DFT results

A neutral S antisite on the Se site (SSe) in SnSSe [P6$_3$mc] (under +1.6% of biaxial strain in the (0001) plane (on the ordered crystal's own axes), 24-atom cell) was studied in HSE06, where its calculated widest gap near the Fermi level equals 1.223 eV and its calculated gap between filled and empty levels equals 1.223 eV. In experiments on SnSSe (alloy, P-3m1), the band gap is 1.59 eV (nanostructure, diffuse reflectance).
CdP$_2$SnS$_6$ [R$\bar{3}$] was studied in PBE+D2 (remark: doubtful: it includes the strain energy of another functional's geometry), where its energy of formation equals -0.41 eV/atom.
Within PBE, Zn replacing Bi (ZnBi) in a sheet of BiOBr (1 in 8) (remark: doubtful: the moment doesn't fit the electron count, so bands are partly filled on this k-mesh) is found to have a net spin moment of the cell of 0.830 μB and a largest spin moment on one atom of 0.099 μB.
A neutral O vacancy in Ba2NaOsO6 [Fm-3m] (30-atom cell) was studied in WC (remark: doubtful), where its density of states within about 0.4 eV of the Fermi level equals 0.403 states/eV per atom and its spin polarisation near the Fermi level equals 51.94 %.
Pb$_4$Se$_3$S [Pm$\bar{3}$m] was studied in WC (remark: doubtful: it includes the strain energy of another functional's geometry), where its energy of mixing from PbSe and PbS in the Fm-3m structure equals 9.501 meV/atom.
A neutral vacant Ge site (VGe) (site 2 of 3) in Ge$_3$Si$_2$C$_3$ [P3m1] (32-atom cell, from the pure elements) was studied in MACE-MPA-0 (machine-learned potential), where its defect formation energy equals -1.56 eV.
Within AM05, the (110) surface of CoAuCuIn [F-43m] (4.3 Å film) (remark: doubtful) is found to have a spin polarisation near the Fermi level of -70.11 % and a largest spin moment on one atom of 1.349 μB.
La2ScAlO6 [R-3] was studied in LDA (remark: doubtful), where its hole mass (harmonic mean over directions) equals 0.992 m_e.
Within PBE, a free-standing 2D crystal of W$_2$Mo$_2$TeSe$_7$ (remark: doubtful: it includes the strain energy of another functional's geometry) is found to have an energy of mixing from WMoTe4 and WMoSe4 as such sheets of -6.862 meV/atom.
Y replacing Ba (YBa) in Ba$_2$NbTiO$_6$ [P4/mmm] (1 in 6) was studied in PBE (remark: doubtful), where its substitution energy equals 0.28 eV.
Within PET-OMat-S+D3(BJ) (machine-learned potential), Ga$_2$Al$_3$P$_2$As$_3$ [Imm2] is found to have a volume of 21.7 Å³/atom.
A neutral Mg vacancy (site 1 of 2) in Mg4ZnS5 [C2/m] (30-atom cell) was studied in PBE, where its calculated widest gap near the Fermi level equals 2.057 eV and its calculated gap between filled and empty levels equals 0.000 eV.